First-principles data

PrY15Mo16O48 (No. 8); r2SCAN+U (remark: 4f moments left out); maximum atomic magnetic moment μ_max: 1.67 μB; saturation magnetization: 0.00 T; energetic preference for ferromagnetism over the lowest-lying alternative ordering: -60 meV per magnetic atom
HfCoNi (No. 74); DFT (r2SCAN) (remark: the magnetic order is undecided); maximum atomic magnetic moment μ_max: 1.33 μB; saturation magnetization: 0.00 T; absolute spin polarisation at the Fermi level: 0.00 %; energetic preference for ferromagnetism over the lowest-lying alternative ordering: -2 meV per magnetic atom
AlIrO4 (No. 14); DFT (r2SCAN); maximum atomic magnetic moment μ_max: 0.42 μB; saturation magnetization: 0.00 T; absolute spin polarisation at the Fermi level: 0.00 %; energetic preference for ferromagnetism over the lowest-lying alternative ordering: -15 meV per magnetic atom
Zn2MnGeO6 (No. 146); r2SCAN+U; maximum atomic magnetic moment μ_max: 2.63 μB; saturation magnetization: 0.36 T; energetic preference for ferromagnetism over the lowest-lying alternative ordering: 1 meV per magnetic atom
B20 MnSi (No. 198); DFT (r2SCAN); maximum atomic magnetic moment μ_max: 2.19 μB; saturation magnetization: 1.00 T; absolute spin polarisation at the Fermi level: 66 %; energetic preference for ferromagnetism over the lowest-lying alternative ordering: 59 meV per magnetic atom [measured: ordered moment 0.4 μB (B20, for Mn, approximate, helical ordered state), saturation magnetisation 0.205 T (B20, bulk)]
FeSb2 (No. 58); DFT (r2SCAN); maximum atomic magnetic moment μ_max: 2.16 μB; saturation magnetization: 0.08 T; absolute spin polarisation at the Fermi level: 21 %; energetic preference for ferromagnetism over the lowest-lying alternative ordering: -17 meV per magnetic atom
Ca7MgV8O16 (No. 12); DFT (r2SCAN); maximum atomic magnetic moment μ_max: 2.12 μB; saturation magnetization: 0.00 T; energetic preference for ferromagnetism over the lowest-lying alternative ordering: -189 meV per magnetic atom
Sc3MgAl (No. 63); DFT (r2SCAN); maximum atomic magnetic moment μ_max: 0.39 μB; saturation magnetization: 0.10 T; absolute spin polarisation at the Fermi level: 1 %; energetic preference for ferromagnetism over the lowest-lying alternative ordering: 7 meV per magnetic atom
Co3Pt5 (Cmmm); DFT (r2SCAN); maximum atomic magnetic moment μ_max: 2.24 μB; saturation magnetization: 0.85 T; absolute spin polarisation at the Fermi level: 42 %; energetic preference for ferromagnetism over the lowest-lying alternative ordering: 11 meV per magnetic atom
LaFe2Al2B (No. 123); DFT (r2SCAN); maximum atomic magnetic moment μ_max: 1.91 μB; saturation magnetization: 0.00 T; absolute spin polarisation at the Fermi level: 0.00 %; energetic preference for ferromagnetism over the lowest-lying alternative ordering: -41 meV per magnetic atom
UPt2Ga (No. 194); DFT (r2SCAN); maximum atomic magnetic moment μ_max: 2.05 μB; saturation magnetization: 0.00 T; absolute spin polarisation at the Fermi level: 0.00 %; energetic preference for ferromagnetism over the lowest-lying alternative ordering: -26 meV per magnetic atom
Y2Zr2N3 (No. 166); DFT (r2SCAN); maximum atomic magnetic moment μ_max: 0.09 μB; saturation magnetization: 0.00 T; absolute spin polarisation at the Fermi level: 0.00 %; energetic preference for ferromagnetism over the lowest-lying alternative ordering: -11 meV per magnetic atom
BaLaO (No. 129); r2SCAN+rVV10 (remark: the magnetic order is undecided); maximum atomic magnetic moment μ_max: 0.14 μB; saturation magnetization: 0.07 T; absolute spin polarisation at the Fermi level: 16 %
FeNi3Be2 (No. 123); DFT (r2SCAN); maximum atomic magnetic moment μ_max: 3.02 μB; saturation magnetization: 0.75 T; absolute spin polarisation at the Fermi level: 27 %; energetic preference for ferromagnetism over the lowest-lying alternative ordering: 15 meV per magnetic atom
CeVN2 (No. 59); DFT (r2SCAN) (remark: the magnetic order is undecided); maximum atomic magnetic moment μ_max: 0.30 μB; saturation magnetization: 0.00 T; absolute spin polarisation at the Fermi level: 0.00 %; energetic preference for ferromagnetism over the lowest-lying alternative ordering: -1 meV per magnetic atom
Sc5Si2Te (No. 140); r2SCAN+rVV10; maximum atomic magnetic moment μ_max: 0.45 μB; saturation magnetization: 0.22 T; absolute spin polarisation at the Fermi level: 42 %; energetic preference for ferromagnetism over the lowest-lying alternative ordering: 28 meV per magnetic atom
Cu2VO3(PO4) (Cm); r2SCAN+U+rVV10; maximum atomic magnetic moment μ_max: 0.73 μB; saturation magnetization: 0.00 T; energetic preference for ferromagnetism over the lowest-lying alternative ordering: -3 meV per magnetic atom
MnCu3 (No. 221); DFT (r2SCAN); maximum atomic magnetic moment μ_max: 3.94 μB; saturation magnetization: 0.00 T; absolute spin polarisation at the Fermi level: 0.00 %; energetic preference for ferromagnetism over the lowest-lying alternative ordering: -58 meV per magnetic atom
TiMnFe4 (No. 164); DFT (r2SCAN); maximum atomic magnetic moment μ_max: 3.15 μB; saturation magnetization: 1.79 T; absolute spin polarisation at the Fermi level: 55 %; energetic preference for ferromagnetism over the lowest-lying alternative ordering: 97 meV per magnetic atom
Gd3BiTa12O36 (No. 8); DFT (r2SCAN) (remark: the magnetic order is undecided); maximum atomic magnetic moment μ_max: 6.89 μB; saturation magnetization: 0.12 T; energetic preference for ferromagnetism over the lowest-lying alternative ordering: 0.0 meV per magnetic atom
NiAs-type TiSe (P63/mmc); DFT (r2SCAN); maximum atomic magnetic moment μ_max: 1.03 μB; saturation magnetization: 0.00 T; absolute spin polarisation at the Fermi level: 0.00 %; energetic preference for ferromagnetism over the lowest-lying alternative ordering: -61 meV per magnetic atom
Gd3InN (Pm-3m); r2SCAN+rVV10; maximum atomic magnetic moment μ_max: 7.01 μB; saturation magnetization: 2.23 T; absolute spin polarisation at the Fermi level: 52 %; energetic preference for ferromagnetism over the lowest-lying alternative ordering: 14 meV per magnetic atom
Mn16TiSi15O48 (P1); PBE0 (remark: the magnetic order is undecided); maximum atomic magnetic moment μ_max: 4.25 μB; saturation magnetization: 0.00 T; energetic preference for ferromagnetism over the lowest-lying alternative ordering: -23 meV per magnetic atom
La3BCCl3 (No. 11); DFT (r2SCAN) (remark: the magnetic order is undecided); maximum atomic magnetic moment μ_max: 0.13 μB; saturation magnetization: 0.05 T; absolute spin polarisation at the Fermi level: 22 %
MnCo3 (No. 59); DFT (r2SCAN); maximum atomic magnetic moment μ_max: 3.38 μB; saturation magnetization: 2.23 T; absolute spin polarisation at the Fermi level: 69 %; energetic preference for ferromagnetism over the lowest-lying alternative ordering: 56 meV per magnetic atom [measured: Co0.75Mn0.25 (alloy, Fm-3m): ordered moment 0.6 μB (for Co, average moment), saturation moment per atom 0.5 μB (magnetisation)]
infinite-layer CaCuO2; r2SCAN+U; maximum atomic magnetic moment μ_max: 0.55 μB; saturation magnetization: 0.00 T [measured: ordered moment 0.51 μB (for Cu)]
CaFe3Si4O12 (C2); r2SCAN+U; maximum atomic magnetic moment μ_max: 3.51 μB; saturation magnetization: 0.00 T; energetic preference for ferromagnetism over the lowest-lying alternative ordering: -1 meV per magnetic atom
Ce2CdSb4 (No. 115); r2SCAN+rVV10; maximum atomic magnetic moment μ_max: 0.93 μB; saturation magnetization: 0.00 T; absolute spin polarisation at the Fermi level: 0.00 %; energetic preference for ferromagnetism over the lowest-lying alternative ordering: -7 meV per magnetic atom
CrGa2 (No. 123); DFT (r2SCAN); maximum atomic magnetic moment μ_max: 2.68 μB; saturation magnetization: 0.00 T; absolute spin polarisation at the Fermi level: 0.00 %; energetic preference for ferromagnetism over the lowest-lying alternative ordering: -187 meV per magnetic atom
double perovskite CaMnTi2O6 (No. 105); r2SCAN+U; maximum atomic magnetic moment μ_max: 4.21 μB; saturation magnetization: 0.00 T; energetic preference for ferromagnetism over the lowest-lying alternative ordering: -5 meV per magnetic atom
TiBe15Si16As32 (No. 82); DFT (r2SCAN) (remark: the magnetic order is undecided); maximum atomic magnetic moment μ_max: 1.22 μB; saturation magnetization: 0.02 T; energetic preference for ferromagnetism over the lowest-lying alternative ordering: 0.0 meV per magnetic atom
Ce4OsGa (No. 15); r2SCAN+rVV10 (remark: the magnetic order is undecided); maximum atomic magnetic moment μ_max: 0.45 μB; saturation magnetization: 0.13 T; absolute spin polarisation at the Fermi level: 24 %; energetic preference for ferromagnetism over the lowest-lying alternative ordering: 1 meV per magnetic atom